Calculated properties

crystal, space group, system, method, remark, result, measured
MgLa2Zn3In4, P-4m2, "neutral Zn-on-In antisite (site 1 of 3), 30-atom cell, from the pure elements", r2SCAN, -, formation energy 0.30 eV, -
Ge2Bi2STe4, R3m, "neutral Bi-on-Ge antisite (next to 3 S), 36-atom cell, from the pure elements", LDA, doubtful: it includes the strain energy of another functional's geometry, formation energy -0.30 eV, -
CdHg₄STe₄, "Imm2, #44", "(100) face, 9.0 Å film", GAM, -, ionization potential 5.07 eV, -
Co₃IrPt₄Si₄, "I4̄2m, #121", -, r2SCAN, -, density of states within about 0.4 eV of the Fermi level 0.725 states/eV per atom; energy of mixing from CoPtSi and IrPtSi in the P4/nmm structure 5.466 meV/atom, -
BaCaP₂Zn, "Cmc2₁, #36", -, r2SCAN, -, lattice constant a 4.218 Å; lattice constant b 16.87 Å; lattice constant c 6.990 Å, -
Se₄SnV, "C2/m, #12", -, r2SCAN+D3(BJ), -, lattice constant a 13.67 Å; lattice constant b 3.634 Å; lattice constant c 12.76 Å; density 5.784 g/cm³; mean distance to the nearest neighbour 2.559 Å; β of the conventional cell 118.4 °, -
Ti8Nb2C7N, P1, close pair, HSE06, -, density of states within about 0.4 eV of the Fermi level 0.281 states/eV per atom, -
beta′-Mg₉Si₅, -, "Al_{Si} (site 2 of 3), 1 in 10", r2SCAN+SOC, -, density of states within about 0.4 eV of the Fermi level 0.187 states/eV per atom, -
BaCaZnIn, F-43m, "neutral Zn vacancy, 32-atom cell, from the pure elements", SOGGA, doubtful: it includes the strain energy of another functional's geometry, formation energy 0.44 eV, -
Ca₃RhSr, "R3̄m, #166", "Cd_{Ca}, 1 in 21", rev-vdW-DF2, doubtful: it includes the strain energy of another functional's geometry, substitution energy 0.01 eV, -
Cs2NaGaF6, R-3m, "Hg substituting for Na, 1 in 4", LDA, doubtful, net spin moment of the cell 0.125 μB; largest spin moment on one atom 0.087 μB, -
Pt₄Si₄TiZr₂, "Immm, #71", -, LAK, -, calculated band gap 0.00 eV, -
Ca2AsH, P4/nmm, -, SevenNet-l3i5 (machine-learned potential), -, bulk modulus 43 GPa, -
NbPtSi, "Pnma, #62", "Co_{Pt}, 25% Co", HSE06, -, density of states within about 0.4 eV of the Fermi level 0.371 states/eV per atom, -
MgO₂V, "C2/m, #12", "Y_{Mg}, 1 in 8", PBEsol, -, net spin moment of the cell 0.964 μB; largest spin moment on one atom 2.075 μB, -
Al₃AuRu₂, "P4/mmm, #123", "(110) face, 8.7 Å film", HSE06, -, calculated band gap 0.00 eV, -
Nb₂PtS₈Ti, "P3m1, #156", "neutral V_{Nb} (site 1 of 2), 36-atom cell", HISS, -, density of states within about 0.4 eV of the Fermi level 0.274 states/eV per atom, -
Ag, -, "(311) film, about 10 Å thick", PBEsol, -, lattice constant a 2.866 Å; lattice constant b 9.504 Å; mean distance to the nearest neighbour 2.803 Å; height between the outermost atoms 8.342 Å, -
orthorhombic CaZrO3, Pnma, -, PBEsol, -, volume 12.7 Å³ per atom, volume 12.87 Å³/atom (diffraction)
CaScCu2Ga2, P-3m1, -, vdW-DF, -, calculated band gap 0.00 eV, -
Ag₅Pt₃, "R3̄m, #166", "neutral V_{Pt}, 32-atom cell", PBEsol, -, density of states within about 0.4 eV of the Fermi level 0.451 states/eV per atom, -
Nb2V3Al, P63/mmc, -, r2SCAN, -, formation energy -0.17 eV per atom, -
Al₅AuRu₄, "P4/mmm, #123", -, r2SCAN, -, volume 13.7 Å³ per atom, -
Ca2Ir5B4, Fmmm, -, HSE06, -, density of states within about 0.4 eV of the Fermi level 0.247 states/eV per atom, -
CdGeO3, C2/c, "(001) surface, 5.3 Å film", r2SCAN, -, ionization potential 6.32 eV, -
CoPS, "P2₁/c, #14", -, HSE06, -, calculated smallest direct gap 1.822 eV, -
cubic antiperovskite AuORb₃, -, "N_{O}, 1 in 7", PBEsol, "doubtful: the moment doesn't fit the electron count, so bands are partly filled on this k-mesh", net spin moment of the cell 1.301 μB; largest spin moment on one atom 1.156 μB, -
MnFe6Pt3Ni4, P4mm, -, HSE06, -, density of states within about 0.4 eV of the Fermi level 0.433 states/eV per atom; spin polarisation near the Fermi level -48.38 %; largest spin moment on one atom 4.041 μB, -
AlCu₃Sc₂Se₈Si, "P4̄, #81", -, TASK, doubtful, hole mass (harmonic mean over directions) 4.438 m_e, -
Sr2CaAu, Pnma, "(010) surface, 5.2 Å film", HSE12s, -, density of states within about 0.2 eV of the Fermi level 0.815 states/eV per atom, -
CsF₂Tl, "C2/m, #12", "(010) face, 8.3 Å film", LDA, -, electron affinity 1.72 eV, -
AlCe, "Cmcm, #63", -, PBEsol+SOC, -, "density of states within about 0.2 eV of the Fermi level 2.781 states/eV per atom; largest spin moment on one atom 0.420 μB; largest orbital moment on one atom, in size 0.176 μB", "ordered moment 1.72 μB (for Ce, by neutron scattering, on a polycrystal)"